First-principles data

HfTaSi<sub>2</sub> in Pmmm, No. 47 by r2SCAN (remark: doubtful: it includes the strain energy of another functional's geometry) → E<sub>f</sub> -0.3 eV/atom
Pt4B3 in C2/c by PET-OMat-S (machine-learned potential) → E<sub>f</sub> -0.1 eV/atom
θ-Ni<sub>2</sub>Si in P6<sub>3</sub>/mmc, No. 194 by PBEsol → E<sub>f</sub> -0.6 eV/atom; vs expt.: Ni2Si (Pnma): formation enthalpy -141 kJ/mol (thermochemical value of Oelsen and Samson-Himmelstjerna)
LiMnBi<sub>2</sub> in P4/nmm, No. 129 by r2SCAN (remark: not the ground state; doubtful: it includes the strain energy of another functional's geometry) → E<sub>f</sub> 0.0 eV/atom
TiZn<sub>2</sub> in I4/mmm, No. 139 by r2SCAN (remark: doubtful: it includes the strain energy of another functional's geometry) → E<sub>f</sub> -0.2 eV/atom
HfMoSi in F-43m, No. 216 by PBE → E<sub>f</sub> 0.4 eV/atom
CaMg<sub>4</sub>Y in F-43m, No. 216 by PBEsol → E<sub>f</sub> -0.1 eV/atom
LiInBr<sub>2</sub> in P4/mmm, No. 123 by LAK (remark: doubtful: it includes the strain energy of another functional's geometry) → E<sub>f</sub> -1.2 eV/atom
B20 RuSi by LDA → E<sub>f</sub> -0.7 eV/atom; vs expt.: RuSi (phase not stated): formation enthalpy -84.5 kJ/mol (298 K)
Zn<sub>8</sub>S<sub>4</sub>Se<sub>3</sub>Te in P3m1, No. 156 by r2SCAN → E<sub>f</sub> -0.8 eV/atom
ScBN2 in P-6m2 by rVV10 → E<sub>f</sub> 0.0 eV/atom
tetragonal WO<sub>3</sub> in P4/ncc, No. 130 by revTPSS (remark: doubtful: it includes the strain energy of another functional's geometry) → E<sub>f</sub> -2.0 eV/atom; vs expt.: WO3 (P21/c): formation enthalpy -201.45 kcal/mol (298 K, yellow form)
RbAgCuBr<sub>4</sub> in I-4m2, No. 119 by PBEsol → E<sub>f</sub> -0.7 eV/atom
Cu<sub>2</sub>HgPbTe<sub>4</sub> in I-42m, No. 121 by PET-MAD-S 1.6 (machine-learned potential) → E<sub>f</sub> -0.2 eV/atom
KYZr<sub>2</sub>O<sub>6</sub> in P4/mmm, No. 123 by SCAN (remark: doubtful: it includes the strain energy of another functional's geometry) → E<sub>f</sub> -3.5 eV/atom
HfZr in Cmmm, No. 65 by RPBE → E<sub>f</sub> 0.1 eV/atom
PdCu<sub>2</sub>Sn in P-6m2, No. 187 by LDA → E<sub>f</sub> 0.1 eV/atom
PtNi<sub>3</sub>SiGe<sub>3</sub> in Pm, No. 6 by LDA (remark: doubtful: it includes the strain energy of another functional's geometry) → E<sub>f</sub> -0.5 eV/atom
Nb3Co3GeSi2 in P-6 by LDA → E<sub>f</sub> -0.6 eV/atom
Ga<sub>2</sub>AlPAs<sub>2</sub> in Pm, No. 6 by PBE → E<sub>f</sub> -0.4 eV/atom
InGa3Al2Sb6 in P3m1 by TPSS → E<sub>f</sub> -0.1 eV/atom
Cd<sub>2</sub>NiH<sub>4</sub> in Cmmm, No. 65 by PET-OMat-S (machine-learned potential) → E<sub>f</sub> 0.2 eV/atom
Ge<sub>3</sub>Si in P3m1, No. 156 by PBE → E<sub>f</sub> 0.0 eV/atom
HgZnS<sub>2</sub> in P3m1, No. 156 by PBE (remark: doubtful) → E<sub>f</sub> -0.5 eV/atom
bulk Janus 3R-MoSSe by PBE+D3(BJ) → E<sub>f</sub> -0.8 eV/atom
GeTi2O6 in C2 by PBE → E<sub>f</sub> -2.5 eV/atom
AlTaO4 in Cmc21 by SevenNet-0 (machine-learned potential) → E<sub>f</sub> -2.8 eV/atom
K<sub>2</sub>AgF<sub>3</sub> in P-3m1, No. 164 by SevenNet-0 (machine-learned potential) → E<sub>f</sub> -2.1 eV/atom
Sc<sub>2</sub>In<sub>3</sub>AlN<sub>6</sub> in Pm, No. 6 by LDA (remark: doubtful: it includes the strain energy of another functional's geometry) → E<sub>f</sub> -0.9 eV/atom
Mn<sub>4</sub>SiGe<sub>3</sub> in R3, No. 146 by PBE → E<sub>f</sub> -0.2 eV/atom
CsRbSnF<sub>6</sub> in P-3m1, No. 164, P-3m1 order with 100% unlike pairs by SevenNet-l3i5+D3(BJ) (machine-learned potential) → E<sub>f</sub> -2.9 eV/atom
BeCd<sub>4</sub>Zn<sub>3</sub>Se<sub>8</sub> in Pm, No. 6 by LDA → E<sub>f</sub> -0.6 eV/atom